Simulation summary

crystal  space group  case  functional  remark  result  expt.
Ca2Zn3Ga4Al  P-4m2  neutral Zn self-interstitial (Zn_i), 30-site supercell, all Δμ = 0 relative to the elemental phases  HSE06  doubtful: it includes the strain energy of another functional's geometry  energy of formation 1.85 eV  -
Ba2FeBiO6  I4/mmm  neutral O-site vacancy (V_O), simulation box of 30 atoms  r2SCAN  not the ground state  mean density of states in a window of roughly ±0.4 eV centred on EF 0.098 states/eV per atom; spin polarisation in the vicinity of the Fermi level 62.90 %; net magnetic moment of the simulation cell (spin only) 11.03 μB; max. atomic spin moment ms 3.339 μB  -
Mg5Bi  R32  -  PBEsol  -  formation energy per atom -0.05 eV/atom  -
Ag3Cu2  P4/nmm  (101) surface, 8.4 Å film  r2SCAN  -  surface energy σ 1.26 J m⁻²  -
AuCu2AlS4  I-42m  neutral S-on-Au antisite defect (S_Au), simulation box of 32 atoms  PBEsol  -  mean density of states in a window of roughly ±0.4 eV centred on EF 0.574 states/eV per atom  -
(010)-oriented La3Ni2Si3 surface  Cmcm  film thickness 10.9 Å  HSE06  -  work function 3.11 eV  -
(10-10)-oriented CaAs surface  P-62m  film thickness 4.5 Å  r2SCAN  -  surface energy σ 0.93 J m⁻²  -
ordered Ga0.5Al1.5BP3  C2  As dopant on a P site (As_P) (next to 2 Al and 2 B), 1 in every 18 substituted  SevenNet-l3i5 (machine-learned potential)  -  substitution energy E_sub 0.47 eV  -
Sr3Fe2O7  I4/mmm  -  BEEF-vdW  -  mean density of states in a window of roughly ±0.4 eV centred on EF 0.287 states/eV per atom; spin polarisation in the vicinity of the Fermi level -36.19 %; max. atomic spin moment ms 2.734 μB  ordered moment 3.58 μB (for Fe, give or take 0.11, the in-plane moment of an elliptical helix, smaller along c, at 10 K, by neutron diffraction, on a single crystal)
(100)-oriented KFeAgF6 surface  C2  film thickness 8.8 Å  HSE12  -  net magnetization 0.44 Bohr magnetons per atom  -
TaNi3  Pm-3n  neutral Ta vacancy, 32-atom cell, Ni-rich  optPBE-vdW  doubtful: it includes the strain energy of another functional's geometry  energy of formation 2.49 eV  -
La5YC3Se3  Cm  -  PBEsol  -  formation energy per atom -1.02 eV/atom  -